{"compound": "Cs3RbSr4Sb4", "space_group": "I4mm", "method": "HSE06", "hole effective mass m_h* harmonically averaged over directions [m_0]": 0.924, "modulus of rigidity (Hill average) [GPa]": 7.17, "Young's modulus (Voigt–Reuss–Hill average) [GPa]": 18.70, "mixing enthalpy with respect to P4/nmm RbSrSb and P4/nmm CsSrSb [meV atom⁻¹]": 1.123, "ν_VRH": 0.304, "longitudinal sound speed in the polycrystalline material [km s⁻¹]": 2.583}
{"compound": "Hf2NbS3Te3", "space_group": "P3m1", "system": "Bi substituting for Te (site 2 of 3), 1 in 12", "method": "r²SCAN+D3(BJ)", "remark": "doubtful", "substitution energy [eV]": 1.5}
{"compound": "Mg2CdHg5Se2Te6", "space_group": "P1", "method": "PBEsol", "remark": "doubtful: it relaxed to a cell whose proportions differ from the given one's by over 8%", "volume per atom [Å^3/atom]": 33}
{"compound": "CoPt2Pd2", "space_group": "I4/mmm", "system": "(110) slab, 7.6 Å film", "method": "r2SCAN", "mean nearest-neighbour distance [Å]": 2.636, "z_max − z_min of the slab's atomic positions [Å]": 5.880, "separation of the closest pair of atoms [Å]": 2.558}
{"compound": "Hg3Zn3SeTe5", "space_group": "Pm", "system": "Cd atom occupying a Hg lattice site (CdHg) (site 2 of 3), 1 in 6", "method": "r2SCAN", "substitution energy [eV]": -0.7}
{"compound": "ThCd2", "space_group": "P6/mmm", "system": "(10-11) slab, 15.9 Å film", "method": "PBEsol", "surface energy γ [J m-2]": 1.1}
{"compound": "BeCdSe2", "space_group": "Pmc21", "system": "(010) slab, 7.0 Å film", "method": "HSE12s", "ionisation energy [eV]": 6.1}
{"compound": "V4Mo2MnFe", "space_group": "Pmm2", "method": "r2SCAN", "remark": "doubtful: the average over energy may be far from the value at the Fermi level itself, and can even change the other way", "average DOS within approximately ±0.4 eV of the Fermi level [states/eV per atom]": 0.619}
{"compound": "HfNbCSn", "system": "(10-10)-oriented slab, about 8 Å thick", "method": "PBEsol", "work function Φ [eV]": 3.8}
{"compound": "Ca2Pd3GaGe4", "space_group": "P-4m2", "system": "Li atom occupying a Ga lattice site (LiGa), 1 in 4", "method": "r2SCAN", "average DOS within approximately ±0.4 eV of the Fermi level [states/eV per atom]": 0.388}
{"compound": "Ba4Rh2AuZn", "space_group": "P-6m2", "system": "(11-20) slab, 9.0 Å film", "method": "HSE06", "work function Φ [eV]": 2.5}
{"compound": "CuInGeO4", "space_group": "Cc", "system": "Cr atom occupying a Ge lattice site (CrGe), 1 in 4", "method": "B3LYP", "computed maximum bandgap in the neighbourhood of the Fermi energy [eV]": 1.725, "computed energy gap between occupied and unoccupied states [eV]": 1.725, "net spin magnetic moment per cell [μ_B]": 2}
{"compound": "Ni3Sb2As2", "space_group": "P21/c", "system": "Co atom occupying a Ni lattice site (CoNi) (8-fold site), 1 in 12", "method": "HSE06", "average DOS within approximately ±0.4 eV of the Fermi level [states/eV per atom]": 0.353}
{"compound": "RhNi", "space_group": "I41/amd", "system": "neutral Ni vacancy (VNi), 36-atom cell, Rh-rich", "method": "HSE06", "remark": "doubtful: it includes the strain energy of another functional's geometry", "energy of formation [eV]": 1.6}
{"compound": "MgCd2Zn5O8", "space_group": "Pm", "method": "SevenNet-l3i5 (machine-learned potential)", "ΔH_f [eV atom⁻¹]": -1.5}
{"compound": "CaY3Pt8", "space_group": "P3m1", "system": "neutral Y vacancy (VY) (next to 12 Pt and 4 Y), 36-atom cell", "method": "r²SCAN+rVV10+SOC", "average DOS within approximately ±0.4 eV of the Fermi level [states/eV per atom]": 0.592}
{"compound": "Mg4PtPdGe2", "space_group": "P-6m2", "system": "(11-20) surface, 4.4 Å film", "method": "HSE06", "computed band gap E_g [eV]": 0.0}
{"compound": "ordered Hf0.2Ti0.8N", "space_group": "I4/mmm", "system": "(110) slab, 6.4 Å film", "method": "HSE06", "remark": "doubtful: it includes the strain energy of another functional's geometry", "surface energy γ [J m-2]": 1.3}
{"compound": "ZrMoSe3Te", "space_group": "P3m1", "system": "P atom occupying a Se lattice site (PSe) (site 3 of 3), 1 in 12", "method": "MVS", "average DOS within approximately ±0.4 eV of the Fermi level [states/eV per atom]": 0.306}
{"compound": "defect chalcopyrite MnGa2S4", "system": "Sn atom occupying a Ga lattice site (SnGa) (site 1 of 2), 1 in 10", "method": "r2SCAN", "unit-cell edge length a [Å]": 5.512, "cell length c [Å]": 10.31, "average nearest-neighbor distance at the 4-coordinate dopant site [Å]": 2.564, "relative variation of the volume per atom [%]": 2.375}
{"compound": "Ag3Al", "space_group": "C2/m", "system": "(100) slab, 10.0 Å film", "method": "r2SCAN", "mean nearest-neighbour distance [Å]": 2.781, "z_max − z_min of the slab's atomic positions [Å]": 8.120, "separation of the closest pair of atoms [Å]": 2.753}
{"compound": "Sr2FeTaO6", "space_group": "P21/c", "method": "MACE-MPA-0 (machine-learned potential)", "remark": "not the ground state", "volume per atom [Å^3/atom]": 13, "expt.": "volume = 12.57 Å³/atom (diffraction)"}
{"compound": "Rh3Pt7", "space_group": "C2/m", "system": "(100) surface, 20.6 Å film", "method": "HISS", "remark": "doubtful: it includes the strain energy of another functional's geometry", "surface energy γ [J m-2]": 2.0}
{"compound": "layered perovskite K2SrTa2O7", "system": "neutral O vacancy (VO) (site 1 of 3), 24-atom cell", "method": "r2SCAN", "remark": "doubtful: the moment doesn't fit the electron count, so bands are partly filled on this k-mesh", "computed maximum bandgap in the neighbourhood of the Fermi energy [eV]": 2.408, "computed energy gap between occupied and unoccupied states [eV]": 0.000, "expt.": "undoped K2SrTa2O7 (I4/mmm): band gap = 3.8 eV (powder, diffuse reflectance)"}